First-principles data

When Nb₂TaSi₆ (#21) is calculated with PBEsol+DMFT, the largest lasting moment of a d shell in the paramagnet is 0.063 μB, the largest instantaneous moment of a d shell is 1.710 μB and the mass enhancement of the quasiparticles is 1.043.
We ran PBEsol+DMFT on a zinc substitutional on cobalt (ZnCo) in InCoIrHf (#216) (substitution level 1/8) and found that its largest lasting moment of a d shell in the paramagnet is 0.832 μB and its largest instantaneous moment of a d shell is 1.555 μB.
We ran TM on Au substituting for Zn in Mg3Cu2Zn2P4 (P-3m1) (1 in 8) (remark: doubtful: it includes the strain energy of another functional's geometry) and found that its substitution energy is 0.43 eV.
We ran LDA on a two-dimensional structure of ZrSHBr (remark: doubtful) and found that its ionization energy is 6.88 eV.
When CdLiKO₂ (#12) is calculated with mBJ, the mean electron effective mass is 0.55 m_e.
When a two-dimensional structure of ordered In₀.₅Ga₀.₅S (#8) (2-layer stack) is calculated with r²SCAN+D3(BJ) (remark: doubtful), the ionization energy is 5.76 eV.
We ran AM05+U on ZnAg₂SiO₄ (#7) and found that its calculated widest gap near the Fermi level is 0.679 eV and its calculated gap between filled and empty levels is 0.679 eV.
We ran PBEsol on a neutral S interstitial in BaCuAsS4 (I-4) (28-atom cell, from the pure elements) and found that its formation energy is 0.02 eV.
When a titanium substitutional on yttrium (TiY) (8-fold site) in GaPd₂Y₃ (#123) (substitution level 1/12) is calculated with PBEsol, the density of states within about 0.4 eV of the Fermi level is 0.698 states/eV per atom.
When a Ni₂Co₇(101̄1) slab (#162) (9.4 Å slab) is calculated with PET-OMat-S (machine-learned potential), the surface energy is 2.57 J/m2.
When a two-dimensional structure of NiSe (#166) (layer count 1) is calculated with r2SCAN (remark: doubtful: it includes the strain energy of another functional's geometry), the formation energy is -0.27 eV/atom.
When a neutral Zn vacancy (next to 8 Rh, 1 Sb and 5 Zn) in Rh4Zn3Sb (I4/mmm) (32-atom cell) is calculated with r2SCAN, the mean outward shift of the defect site's first shell of neighbours is -0.021 Å and the largest shift of a host atom is 0.088 Å.
As measured, bulk Cu2SiS3 (Cc) has a band gap of 2.56 eV (powder). When the (010) surface of monoclinic Cu2SiS3 (Cc) (5.5 Å film) is calculated with HSE06, the calculated smallest direct gap is 1.061 eV.
When Hf substituting for Ag in chalcopyrite AgAlS2 (I-42d) (1 in 8) is calculated with r2SCAN, the net spin moment of the cell is 2.923 μB.
We ran HSE06 on the (100) surface of TiVAs (P4/nmm) (7.1 Å film) (remark: doubtful: it includes the strain energy of another functional's geometry) and found that its surface energy is 2.15 J/m2.
We ran PBEsol on the (110) surface of HfZr3VN5 (I4mm) (9.0 Å film) (remark: not the ground state) and found that its net magnetic moment is 0.01 μB/atom.